First-principles data

| compound | space group | case | functional | remark | result | observed |
|---|---|---|---|---|---|---|
| Sn₃Si₄C₃ | R3m, #160 | +3% (0001) biaxial strain, out-of-plane dimension fixed | r2SCAN | - | mean in-plane normal stress in the tension-positive convention 5.565 GPa | - |
| CsAgS | P-6m2, #187 | - | MACE-MPA-0 (machine-learned potential) | - | B0 26 GPa | - |
| Cs₂ZnF₅ | P4/mmm, #123 | - | r2SCAN+SOC | - | near-Fermi-level density of states (DOS, window half-width ≈ 0.4 eV) 0.512 states/eV per atom | - |
| TaRe3 | P4/nmm | - | SevenNet-0 (machine-learned potential) | - | elastic stiffness c44 34.11 GPa; Hill-averaged Poisson ratio 0.469; longitudinal sound speed in the polycrystalline material 4.139 km s⁻¹; isotropic aggregate VS 1.006 km s⁻¹; elastic-constant Debye temperature TD 136.5 K | - |
| Sr2NbO4 | I4/mmm | at 5 GPa | r2SCAN | - | near-Fermi-level density of states (DOS, window half-width ≈ 0.2 eV) 0.396 states/eV per atom | - |
| MgSeO4 | I-4 | - | r2SCAN | - | wavenumber of the lowest-lying optical phonon at the Brillouin zone centre (negative if imaginary) 99.80 1/cm | - |
| SnHf₂SiO₈ | Cmmm, #65 | - | r2SCAN | - | isotropic aggregate VS 3.971 km s⁻¹; elastic-constant Debye temperature TD 590.2 K | - |
| Na₃F₂Cl | P-3m1, #164 | - | MS1 | - | CBM effective mass 0.55 m_0 | - |
| AuAlSe₂ | P4₂/m, #84 | - | PBEsol | - | CBM effective mass 0.45 m_0 | - |
| SrBi₂O₆ | P-31m, #162 | +4.5% (10-10) biaxial strain, out-of-plane dimension fixed | DD-RSH-CAM+SOC | - | theoretical energy band gap 3.77 eV | unstrained SrBi2O6 (P-31m): optical gap 2.0 eV (diffuse reflectance) |
| BaPbO₃ (barium metaplumbate) | R-3, #148 | - | PBEsol | - | V/N 17.3 Å³/atom | BaPbO3 (C2/m): volume 15.47 Å³/atom (diffraction) |
| Sc₄RuIr₃ | Im-3m, #229 | - | revTPSS | doubtful: it includes the strain energy of another functional's geometry | mixing energy relative to ScIr and ScRu in the Pm-3m structure -40.39 meV atom⁻¹ | - |